First-principles data

| formula | space group | system | method | remark | volume [Å³ per atom] | observed |
|---|---|---|---|---|---|---|
| rock-salt MgSe | - | ε_[001] = +1.2%, uniaxial | r2SCAN | - | 21 | - |
| tetragonal Fe2Ni3Ag | P4/mmm | - | r2SCAN | doubtful: it relaxed to a cell whose proportions differ from the given one's by over 8% | 12 | - |
| rhombohedral CaLa2VO6 | R-3 | - | r2SCAN | - | 13 | - |
| monoclinic Ag2HgGeSSe3 | Cm | +1% equibiaxial strain in (001) | PET-OMAD-S (machine-learned potential) | - | 25 | - |
| tetragonal YMoGe | P4/nmm | - | PBEsol | - | 19 | - |
| hexagonal Ti6SiSn2 | P-62m | - | HSE06 | - | 18 | - |
| Y2Ni2Ga | Immm | +1.5% biaxial strain in the (001) plane | OFR2 | - | 18 | - |
| monoclinic Bi3SbSeTe5 | Cm | - | r2SCAN+D3(BJ) | - | 34 | - |
| tetragonal Al4CO4 | I-4 | - | r2SCAN | - | 12 | Al4CO4 (Cmc21): volume 12.46 Å³/atom (diffraction) |
| Cr3Si-type Nb3Rh | - | - | r2SCAN | - | 17 | volume 16.73 Å³/atom (diffraction) |
| vacancy-ordered double perovskite Cs2PbCl6 | Fm-3m | - | PBEsol | - | 31 | volume 31.39 Å³/atom (diffraction) |
| Ga2Al5As7 | R3m | - | PET-OMat-S+D3(BJ) (machine-learned potential) | - | 23 | - |
| TaMo4N5 | Amm2 | - | r2SCAN+SOC | - | 10 | - |
| tetragonal scheelite BiVO4 | I41/a | +3% biaxial strain in the (110) plane | r2SCAN+rVV10 | - | 13 | unstrained BiVO4 (Pbcn): volume 13.51 Å³/atom (diffraction) |
| trigonal In4Al2PSb5 | P3m1 | - | r2SCAN+SOC | - | 32 | - |
| tetragonal CaZr2Ru2 | I4/mmm | - | r2SCAN-L | - | 22 | - |
| CuPb2As3 | Cc | - | LDA | - | 27 | - |
| cubic LiCaCoH6 | F-43m | -2% equibiaxial strain in (110) | MACE-MPA-0 (machine-learned potential) | - | 8 | - |
| In2Sb2Te3Se3 | Pm | - | r2SCAN+D3(BJ) | - | 29 | - |
| monoclinic Cs5K3S2Se2 | Cm | - | PET-OMAD-S (machine-learned potential) | - | 42 | - |
| monoclinic Ta4C2Se2TeS | Cm | - | BEEF-vdW | - | 19 | - |
| monoclinic La2SbTe | C2/m | - | N12 | - | 33 | - |
| zinc-blende CdTe | F-43m | - | PBEsol+D3(BJ) | - | 33 | volume 34.01 Å³/atom (diffraction) |
| tetragonal Ba2AgAsO6 | I4/m | - | HSE06 | - | 14 | - |